Pd2Cu2InSn (I4mm); DFT-HSE06; average DOS within approximately ±0.2 eV of the Fermi level: 0.292 states/eV per atom
Mn2Ge (P63/mmc), +1% equibiaxial strain in (0001), other strain components zero; OFR2; average DOS within approximately ±0.2 eV of the Fermi level: 0.750 states/eV per atom; spin polarization near the Fermi level: -10.98 %; largest on-site spin moment: 2.696 μB; strain energy: 3.129 meV/atom; mean in-plane stress (negative in compression): 4.324 GPa
YHfAu4 (P4/mmm); mBEEF; average DOS within approximately ±0.2 eV of the Fermi level: 0.268 states/eV per atom
Si5CGe4 (R3m), uniaxial strain ε = -1% along [0001]; GFN1-xTB (tight binding); average DOS within approximately ±0.2 eV of the Fermi level: 0.056 states/eV per atom; strain energy: 0.918 meV/atom; uniaxial stress (tension positive): -1.502 GPa
TaVCo2Sb2 (P-4m2); DFT-r2SCAN; average DOS within approximately ±0.2 eV of the Fermi level: 0.551 states/eV per atom; spin polarization near the Fermi level: 98.30 %; largest on-site spin moment: 2.137 μB
InSbO2 (R-3m); SG4; average DOS within approximately ±0.2 eV of the Fermi level: 0.159 states/eV per atom; mean carrier speed at the Fermi energy: 12.08 10⁵ m/s
YAuInGa4 (P4/mmm); MS1; average DOS within approximately ±0.2 eV of the Fermi level: 0.401 states/eV per atom
Fe3Ge (Fm-3m), (110)-plane biaxial strain: +1%; r²SCAN+rVV10; average DOS within approximately ±0.2 eV of the Fermi level: 0.803 states/eV per atom; mean carrier speed at the Fermi energy: 3.465 10⁵ m/s; spin polarization near the Fermi level: -52.76 %; largest on-site spin moment: 2.668 μB [observed: unstrained Fe3Ge (Pm-3m): ordered moment 2.2 μB (for Fe, magnetization and Mossbauer spectroscopy)]